Calculated properties

Au2HfCl4F2 in Fmmm, #69
functional: r2SCAN+rVV10
compression modulus: 26 GPa

scandium beryllium silicide Sc4BeSi5 in P4/m, #83
functional: r2SCAN meta-GGA
compression modulus: 105 GPa

platinum boride Pt3B2 in R-3c, #167
functional: r2SCAN meta-GGA
compression modulus: 256 GPa

CePt3B in P4mm
functional: GGA-PBE
compression modulus: 174 GPa
experiment: bulk modulus = 155 GPa (synchrotron powder XRD in a diamond anvil cell with He)

neodymium ruthenium silicide NdRu2Si2 in I4/mmm, #139
functional: GGA-PBE
compression modulus: 136 GPa

copper rhodium sulfide CuRhS2 in P3m1, #156
functional: r2SCAN meta-GGA
compression modulus: 121 GPa

cadmium rhodium tin selenide CdRh2SnSe4 in P2/m, #10, non-spin-polarized
functional: r2SCAN meta-GGA
compression modulus: 84 GPa

ZrCo3B2 in P6/mmm
functional: r2SCAN meta-GGA
compression modulus: 264 GPa

D4-ordered AgSbTe2
functional: r2SCAN meta-GGA
compression modulus: 53 GPa
experiment: AgSbTe2 (rocksalt (B1), disordered Ag/Sb, Fm-3m): bulk modulus = 45 GPa (powder, 300 K, high-pressure X-ray diffraction)

Cs2PtCl2F4 in I4/mmm, #139
functional: r2SCAN+rVV10
compression modulus: 21 GPa

CoO2H in Pnnm
functional: GGA-PBE
compression modulus: 231 GPa

half-Heusler MgPtSn
functional: r2SCAN meta-GGA
compression modulus: 103 GPa

molybdenum iron boride MoFeB3 in Cmcm, #63
functional: r2SCAN meta-GGA
compression modulus: 290 GPa

vanadium chromium rhenium boride V2CrReB4 in Pmm2, #25
functional: GGA-PBE
compression modulus: 304 GPa

lutetium scandium iridium boride LuScIr6B4 in P6/mmm, #191
functional: r2SCAN meta-GGA
compression modulus: 271 GPa

yttrium chromium silicide YCr2Si2 in I4/mmm, #139
functional: r2SCAN meta-GGA
compression modulus: 101 GPa

iron aluminum oxide FeAlO3 in R3c, #161
functional: r2SCAN+U
compression modulus: 231 GPa

vanadium manganese boride V3MnB2 in Amm2, #38
functional: r2SCAN meta-GGA
compression modulus: 156 GPa

half-Heusler HfPtPb
functional: r2SCAN+rVV10
compression modulus: 145 GPa

O3-NaCrO2 in R-3m, #166
functional: r2SCAN meta-GGA
compression modulus: 137 GPa

thallium indium arsenide Tl3InAs2 in P-1, #2, non-spin-polarized
functional: r2SCAN+rVV10
compression modulus: 33 GPa

KBSe3 in Cc, #9, non-spin-polarized
functional: r2SCAN+rVV10
compression modulus: 22 GPa

bismuth mercury telluride Bi2Hg2Te3 in P-3m1, #164
functional: r2SCAN+rVV10
compression modulus: 26 GPa

cerium beryllium nitride CeBe4N4 in I4/m, #87
functional: GGA-PBE
compression modulus: 198 GPa

TiCoP in P-62m
functional: r2SCAN meta-GGA
compression modulus: 215 GPa

potassium rhodium telluride KRh2Te2 in I4/mmm, #139, non-spin-polarized
functional: r2SCAN meta-GGA
compression modulus: 41 GPa

TlAl2F7 in Cmcm
functional: r2SCAN+rVV10
compression modulus: 57 GPa

V-Ni compound V2Ni3 in Immm, #71
functional: r2SCAN meta-GGA
compression modulus: 230 GPa

Mg-Ir-Pt-Zn compound MgIr3Pt2Zn4 in P4/mmm, #123
functional: r2SCAN meta-GGA
compression modulus: 191 GPa

calcium copper fluoride CaCuF4 in I4/mcm, #140
functional: r2SCAN meta-GGA
compression modulus: 88 GPa

V-W-Os compound V2WOs in Fm-3m, #225
functional: r2SCAN meta-GGA
compression modulus: 291 GPa

CaC3Cl2 in P-3m1, #164
functional: r2SCAN+rVV10
compression modulus: 52 GPa